DFT (PBEsol) gives an ultrathin sheet of Bi2 Cl2 I1 P1 an electron affinity χ of 3.93 eV.
AM05 gives Co1 O4 Sr1 Y1 (space group I4mm) an electronic DOS in a window of about ±0.4 eV centered on the Fermi energy of 0.306 states/eV per atom.
DFT (r2SCAN) predicts that tantalum digermanide (TaGe2) (space group P6_222) (uniaxial strain ε = +1.5% along [0001]) has an electronic DOS in a window of about ±0.2 eV centered on the Fermi energy of 0.378 states/eV per atom.
DFT (PBE) predicts that As2 B4 Ga1 N3 (space group R3m) has a computed VBM–CBM gap of 0.00 eV.
PBE+D3(BJ) predicts that ordered NbSe1.5Te0.5 (space group P3m1) (-2% (0001) biaxial strain) has an average volume per atom of 21.0 Å^3/atom.
DFT (r2SCAN) predicts that Co2 F1 Ga1 O3 (space group Pnma) has a largest single-site spin moment (m_max) of 2.710 μ_B.
AM05 gives Na2TiMoO6 (space group P4/mmm) an average volume per atom of 11.5 Å^3/atom.
B3LYP+D3(BJ)-ATM gives pyrochlore Sm2Hf2O7 a computed VBM–CBM gap of 3.76 eV.
CHGNet 0.3.0 (machine-learned potential) predicts that Cu1 F6 K2 W1 (space group Fm-3m) has a frequency of the lowest Γ-point optical mode (negative values denote imaginary frequencies) of -100.5 1/cm.
Experimentally, YNi2B2C (I4/mmm) at ambient pressure has a = 3.526 Å (298 K). DFT (PBE) gives yttrium nickel borocarbide (YNi2B2C) (space group I4/mmm) (at p = 9 GPa) an a of 3.494 Å, a cell length c of 10.24 Å, a theoretical density of 6.374 g/cc, a mean distance to the closest neighbouring atom of 1.837 Å, a min. B–1NN distance of 1.482 Å and a d_max from B to its first coordination shell of 1.482 Å.
HSE06@PBE predicts that ordered Ge0.25Si0.75O2 (space group C2) (+1% (001) biaxial strain) has a computed VBM–CBM gap of 6.80 eV.
r2SCAN+D3(BJ) gives As2 Na1 Sn2 (space group R-3m) (+0.5% (0001) biaxial strain) an electronic DOS in a window of about ±0.2 eV centered on the Fermi energy of 0.299 states/eV per atom.
PBE+D3(BJ) predicts that ordered GaSe0.875S0.125 (space group P3m1) (-1.2% (0001) biaxial strain) has an out-of-plane strain normal to (0001) of 0.743 %.
DFT (PBE) predicts that WMoN2 (space group P3m1) (-3% biaxial strain in the (0001) plane) has an average volume per atom of 9.8 Å^3/atom.
DFT (PBEsol) predicts that ordered In0.5Ga0.5As (space group P3m1) (-0.8% (0001) biaxial strain) (remark: without LO-TO splitting) has a highest phonon wavenumber at q = 0 (without LO–TO splitting) of 252 1/cm.
PET-OMat-S (machine-learned potential) predicts that Au1 Cu1 Sn2 (space group P-3m1) has an average volume per atom of 21.6 Å^3/atom.
PET-MAD-S 1.6 (machine-learned potential) gives Ag1 Cu1 In4 (space group I422) an average volume per atom of 21.0 Å^3/atom.
DFT (r2SCAN) predicts that Al2 As3 Ga2 P1 (space group Cm) (uniaxial strain ε = -1% along [100]) has a harmonic average of the effective mass of holes over crystal directions of 0.244 m0, a ΔE vs. the undeformed cell of 0.963 meV/atom and an applied uniaxial stress (σ > 0 for tension) of -1.393 GPa.
PET-OMat-S (machine-learned potential) predicts that Cd1 S2 Sn1 (space group R-3m) has an isotropic shear modulus μ (Hill approximation) of 22.26 GPa, a VRH Young's modulus of 59.51 GPa, an elastic stiffness constant C11 of 92.08 GPa, an elastic stiffness constant C12 of 47.23 GPa, an elastic stiffness constant C13 of 46.56 GPa and an elastic stiffness constant C33 of 82.55 GPa.
WC gives Al2 C1 Ge1 Mg1 (space group P3m1) an electronic DOS in a window of about ±0.2 eV centered on the Fermi energy of 0.165 states/eV per atom.
DFT (r2SCAN) gives Cr1 N3 Sr3 (space group P6_3/m) (at p = 10 GPa) an electronic DOS in a window of about ±0.4 eV centered on the Fermi energy of 0.247 states/eV per atom.
vdW-DF-C09 predicts that Ba2 La1 O6 Sb1 (space group R-3) has a computed lowest direct bandgap of 3.537 eV.
DFT (PBEsol) gives TaNbC2 (space group P-3m1) a heat of formation of -0.59 eV per atom.
DFT (PBE) gives Lu1 Na1 O6 Ti2 (space group Amm2) a theoretical density of 5.465 g/cc, a mean distance to the closest neighbouring atom of 1.959 Å, an a of 7.703 Å, a b lattice parameter of 5.435 Å, a cell length c of 5.657 Å and an average of the 20 shortest interatomic distances from the Na site of 3.066 Å.
DFT (PBE) gives Co1 Fe5 Mn1 (space group Cm) (+0.5% (100) biaxial strain) an electronic DOS in a window of about ±0.2 eV centered on the Fermi energy of 0.952 states/eV per atom, a near-EF spin polarization of 41.28 %, a largest single-site spin moment (m_max) of 2.451 μ_B, a ΔE vs. the undeformed cell of 0.781 meV/atom and a direction-averaged in-plane stress σip (positive for tension) of 1.894 GPa.
DFT (PBEsol) predicts that BaSrHf2O6 (space group P4/mmm) has a computed VBM–CBM gap of 3.62 eV.
optB88-vdW predicts that As1 F8 Ta1 (space group Cmmm) has a computed lowest direct bandgap of 2.902 eV.
DFT (PBE) predicts that C3 Cr1 Mo1 Ta1 (space group P3m1) has a net spin moment of 0.28 μB/atom.
In the lab, unstrained MgS (Fm-3m) shows a volume of 17.61 Å³/atom (diffraction). RPBE predicts that rock-salt MgS (space group Fm-3m) (-1.5% uniaxial strain along [001]) has an average volume per atom of 18.2 Å^3/atom.
DFT (r2SCAN) gives Br1 Cu1 Mg1 P1 (space group Pmm2) (same cell size and shape as MgCuPI) an electronic DOS in a window of about ±0.2 eV centered on the Fermi energy of 0.329 states/eV per atom and an average band velocity magnitude at EF of 4.178 10⁵ m/s.
AM05 gives Hf3Nb3C2N4 (space group C2/m) (remark: doubtful: it includes the strain energy of another functional's geometry) a heat of formation of -1.43 eV per atom.
In experiments on Bi1 Ge1 Sb1 Te4 (trigonal, R-3m) at ambient pressure, the band gap is 0.2 eV. r2SCANh gives Bi1 Ge1 Sb1 Te4 (space group R-3m) (at p = 4 GPa) a computed lowest direct bandgap of 0.381 eV.